{"formula": "Mg₅Hg₃", "sg": "P6₃/mcm", "xc": "r²SCAN", "bulk modulus [GPa]": 47}
{"formula": "GeO₂ (germanium dioxide)", "sg": "I4₁/amd", "case": "temperature: 300, bands: hse06, carriers: electrons, doping: 19", "experiment": "GeO2 (rutile, P42/mnm): band gap 4.68 eV (10 K, optical absorption)", "xc": "derived from HSE06 and from r2SCAN's bands fitted to HSE06's (with spin-orbit coupling)", "calculated E_gap with SO coupling [eV]": 4.48}
{"formula": "HgV2O6", "sg": "C2/m", "xc": "r2SCAN+D4", "density [g/cm3]": 5.47, "formation energy ΔE_cp relative to the most competing phases [meV per atom]": 21}
{"formula": "NiPtAl2Si2", "sg": "P-4m2", "case": "(001) surface, no spin", "xc": "r²SCAN", "work function φ [eV]": 4.3}
{"formula": "Cs₂MgHgBr₆", "sg": "Fm3̄m", "xc": "r2SCAN+rVV10", "volume per atom [Å^3/atom]": 32}
{"formula": "MgIn8Pb2", "sg": "I4/mmm", "xc": "GGA-PBEsol", "G-modulus [GPa]": 7, "Young's modulus E [GPa]": 21}
{"formula": "(1 1 0)-oriented AlBS₃ surface", "sg": "Cc", "xc": "r2SCAN+rVV10", "surface energy per unit area [J/m^2]": 0.4}
{"formula": "Zn₂SeS", "sg": "R3m", "case": "temperature: 300", "xc": "r²SCAN", "highest principal lattice thermal conductivity (LTC) at 300 K from an r2SCAN phonon BTE calculation [W m-1 K-1]": 17.48, "isotope-pure κ_ph at T = 300 K, averaged over directions (BTE, r2SCAN) [W m-1 K-1]": 18.01, "Γ_4ph/Γ_total of heat-carrying phonons at 300 K (r2SCAN, BTE) [%]": 13.0, "κ-weighted median phonon MFP (r2SCAN, BTE, 300 K) [nm]": 212.0, "a-axis lattice thermal conductivity at 300 K (r2SCAN, phonon BTE) [W m-1 K-1]": 17.48, "b-axis lattice thermal conductivity at 300 K from the Boltzmann transport equation with r2SCAN [W m-1 K-1]": 17.48}
{"formula": "Zn₂SbAs", "sg": "P2₁2₁2₁", "xc": "r2SCAN+rVV10", "net magnetization [Bohr magnetons per atom]": 0.0}
{"formula": "GaSi2AsTe6", "sg": "R3", "case": "temperature: 600, bands: hse06, carriers: holes, doping: 19", "xc": "AMSET without the carriers' screening of phonons (r2SCAN's bands fitted to HSE06's, with spin-orbit coupling)", "S (AMSET, p = 10¹⁹ cm⁻³, T = 600 K) [uV/K]": 453, "peak thermoelectric power factor (PF) for holes calculated with AMSET at 600 K [μW/(cm K²)]": 15.2, "p-type PF_max (AMSET, best axis, 600 K) [μW/(cm K²)]": 18.2, "AMSET p-type PF_best/PF_worst at 600 K and the optimal doping for the best axis": 1.9, "peak p-type ZT at 600 K with an assumed lattice thermal conductivity": 0.71}
{"formula": "(011̄8)-oriented CsAu₃ surface", "sg": "R3̄m", "xc": "r2SCAN+rVV10", "surface energy per unit area [J/m^2]": 0.6}
{"formula": "ScGa", "sg": "Pm3̄m", "case": "spin-orbit: if heavy", "xc": "isotropic Eliashberg theory in r2SCAN", "superconducting transition temperature from isotropic Eliashberg theory [K]": 0.0}